Calculated properties

GaAlO3 (space group Cm), +1.5% biaxial strain in the (001) plane by PBEsol+D3(BJ) -> computed band gap 2.89 eV; vs experiment: GaAlO3 (alloy, R-3c): band gap = 6.45 eV (film, XPS energy-loss onset)
W2Zr2Se7Te (space group P3m1, #156), at the lattice parameters of W2Mo2Se7Te by r²SCAN+rVV10 -> computed band gap 0.00 eV